Calculated properties

| Compound | Symmetry | System | Functional | Remark | Magnetic moment [μB per atom] | measured |
|---|---|---|---|---|---|---|
| RhCoCuNi intermetallic | No. 8 | - | AM05 | - | 0.8 | - |
| C14 WFe₂ | - | - | revPBE | doubtful | 0.4 | - |
| GdYNi₁₀ intermetallic | No. 47 | - | PBE+U | - | 0.3 | - |
| KTiSSe | No. 25 | - | DFT (PBEsol) | - | 0.2 | - |
| K₃NiVO₄ (potassium nickel vanadium oxide) | No. 63 | - | PBE+U | - | 0.0 | - |
| LiCrPO4 | I-4 | - | DFT (PBE) | - | 0.6 | - |
| Mo₂HfTiO₈ (molybdenum hafnium titanium oxide) | No. 71 | - | DFT (PBE) | - | 0.3 | - |
| Fe3Ni3C2 | C2 | -4.5% uniaxial strain along [001] | DFT (PBEsol) | - | 0.8 | - |
| rocksalt GdN | - | ε_biax = +1% in the (110) plane, all other strains zero | r2SCAN+D3(BJ) | - | 3.5 | unstrained GdN (Fm-3m): saturation moment per atom = 3.5 μB |
| Rb₂MoHgF₆ (rubidium molybdenum mercury fluoride) | No. 225 | - | DFT (PBEsol) | - | 0.2 | - |
| La₂MnSb₄ (lanthanum manganese antimonide) | No. 115 | applied [100]–[001] shear of +5.4% | DFT-LDA | - | 0.0 | - |
| FeRhPtAl intermetallic | No. 47 | pressurized to 4.5 GPa | DFT-LDA | - | 0.9 | - |
| CsFeTa₂O₇ (cesium iron tantalum oxide) | No. 26 | - | PBE+U | - | 0.0 | - |
| KBa₃Ru₂O₉ (potassium barium ruthenium oxide) | No. 194 | - | DFT (PBE) | - | 0.3 | - |
| ZrTi3CrN5 | I4mm | - | DFT (PBE) | - | 0.2 | - |
| FePd₆Au intermetallic | No. 123 | - | DFT-LDA | - | 0.6 | - |
| Na₃MnCPO₇ | No. 11 | - | mBJ | - | 0.4 | - |
| HfZr₂Cr intermetallic | No. 47 | biaxial ε∥ = -3%, (010) plane | DFT (PBEsol) | - | 0.5 | - |
| WVO₄ (tungsten vanadium oxide) | No. 65 | uniaxial strain ∥ [100]: -1% | DFT (PBEsol) | - | 0.0 | - |
| VSn2S5Se | P3m1 | -2.4% uniaxial strain along [1-100] | r2SCAN+rVV10 | - | 0.1 | - |
| Fe₆GaSi (iron gallium silicide) | No. 123 | pressurized to 10 GPa | DFT (PBE) | - | 1.6 | - |
| Ag₂GaVTe₄ (silver gallium vanadium telluride) | No. 82 | uniaxial strain ∥ [001]: +3% | BLYP | - | 0.2 | - |
| NiNb₂O₆ (nickel niobium oxide) | No. 136 | - | DFT (PBE) | - | 0.2 | - |
| VCuI₂F | No. 10 | - | DFT (PBEsol) | - | 0.0 | - |
| double perovskite Sr₂CuTeO₆ | - | ε_biax = +2.4% in the (001) plane, all other strains zero | r2SCAN meta-GGA | - | 0.1 | - |
| ZrCr3N4 | Cmmm | at 9 GPa | DFT (PBE) | - | 1.0 | - |
| Li₂Ni₂SbO₆ | No. 20 | - | r2SCAN meta-GGA | - | 0.3 | - |
| B2 PdMn | - | - | DFT (PBE) | not the ground state | 2.2 | - |
| MnCo₃ intermetallic | No. 123 | biaxial ε∥ = +2%, (001) plane | DFT (PBEsol) | - | 2.1 | unstrained Co0.75Mn0.25 (alloy, Fm-3m): saturation moment per atom = 0.5 μB (magnetisation) |
| TiFeH2 | Cmmm | -1.6% biaxial strain in the (001) plane | DFT (PBE) | - | 0.0 | - |
| Ba₂CaOsO₆ (barium calcium osmium oxide) | No. 225 | pressurized to 3 GPa | HSEsol | - | 0.2 | - |
| WVS₄ (tungsten vanadium sulfide) | No. 160 | using the WMoS₄ cell parameters | PBE+D3(BJ) | - | 0.1 | - |